Calculated properties

Mg₂Sn₂P₃As in C2, monoclinic by PBEsol+D3(BJ) → computed smallest direct gap 1.185 eV
MgZn₂P₂ in P-3m1, trigonal by r2SCAN meta-GGA → formation energy from the elements -0.48 eV atom⁻¹
Mg2Zn4S2TeSe3 in C2 by GGA-PBEsol → formation energy from the elements -0.84 eV atom⁻¹
CaMgAg₂Zn in F222, orthorhombic by HSE06 hybrid DFT → computed VBM–CBM gap 0.00 eV
Ag4Sn2S2Te3Se in P1 by PET-OMat-S (machine-learned potential) → formation energy from the elements -0.18 eV atom⁻¹
AgZn4Al2 in C2/m, on the lattice of MgZn4Al2 by GGA-PBEsol (remark: doubtful) → N(E) within ~0.2 eV of EF 0.344 states/eV per atom
corundum V₂O₃, -1% biaxial strain in the (11-20) plane by mBEEF → net magnetization 0.80 Bohr magnetons per atom
half-Heusler HfPtGe by TASK → CBM effective mass 0.97 mₑ
V₂Se in P4/nmm, tetragonal by HSE06+D3(BJ) → N(E) within ~0.2 eV of EF 0.467 states/eV per atom
MgSc₃Ir₂ in P4/mmm, tetragonal by r2SCAN meta-GGA → room-temperature resistivity 16.7 uOhm cm
Cs₄Na₂PAs in P-6m2, hexagonal by HSE06 hybrid DFT (remark: doubtful: it relaxed to a cell whose proportions differ from the given one's by over 8%) → formation energy from the elements -0.31 eV atom⁻¹
Na₂PtI₂Br₄ in P-1, triclinic by DFT-LDA → CBM effective mass 1.29 mₑ
Pb₄Cd₂S₃Se₃ in C2/m, monoclinic by LAK (remark: doubtful: it includes the strain energy of another functional's geometry) → formation energy from the elements -0.71 eV atom⁻¹
W₅Ag in Cmmm, orthorhombic by TPSS (remark: doubtful: it includes the strain energy of another functional's geometry) → formation energy from the elements 0.47 eV atom⁻¹
SrCa₂Ag₂Zn in C2/m, monoclinic by r2SCAN+D3(BJ) → V/N 25.6 Å³/atom
BaSr₂S₃ in Immm, orthorhombic by r2SCAN meta-GGA → hole effective mass mh* harmonically averaged over directions 0.824 mₑ
FeAuF₆ in R-3, rhombohedral, +1.6% biaxial strain in the (10-10) plane, other dimensions held by HSE06 hybrid DFT (remark: without LO-TO splitting) → ω_max(Γ) 586 cm^-1
WRh2Al3 in P4/mmm by optPBE-vdW → computed VBM–CBM gap 0.00 eV
Lu₂Si₂O₇ in P2₁/c, monoclinic by HSE06 hybrid DFT → computed smallest direct gap 6.710 eV [observed: Lu2Si2O7 (C2/m): optical gap = 7.15 eV (10 K, exciton peak in synchrotron VUV luminescence excitation)]
Pd2InTi in P4/mmm by HISS → V/N 16.5 Å³/atom
Mn₃FeNi₂ in P4/mmm, tetragonal, +3% biaxial strain in the (110) plane by GGA-PBEsol → N(E) within ~0.2 eV of EF 0.917 states/eV per atom, electron spin polarization in an energy window around EF 3.72 %, largest atomic spin magnetic moment 3.476 Bohr magnetons, strain-induced change in total energy 20.27 meV per atom, direction-averaged in-plane stress σip (positive for tension) 9.121 GPa
K₂TaNbO₆ in R3, rhombohedral by HSE06 hybrid DFT → computed VBM–CBM gap 5.74 eV [observed: KTa0.5Nb0.5O3 (alloy): band gap = 3.6 eV]
Ti₃Ir₂PtAl₃ in P-62m, hexagonal by r2SCAN meta-GGA → formation energy from the elements -0.97 eV atom⁻¹
Ca2IrH5 in I4mm by HSE12s → computed smallest direct gap 1.549 eV, hole effective mass mh* harmonically averaged over directions 1.050 mₑ